Simulation summary

formula  space group  system  theory  mean atomic volume [Å3/atom]  measured
hcp Ir  P63/mmc  -  vdW-DF  15.1  Ir (Fm-3m): volume = 14.15 Å³/atom (diffraction)
Hg₂Be₅S₆Te  R3m  -  PET-OMat-S (machine-learned potential)  18.8  -
palladium selenide (PdSe)  P4₂/m  under biaxial strain of -3% in the (001) plane  PBE  19.9  unstrained PdSe (P42/mbc): volume = 19.50 Å³/atom (153 K, diffraction)
cubic Li₃Bi  Fm3̄m  -  revPBE  19.7  -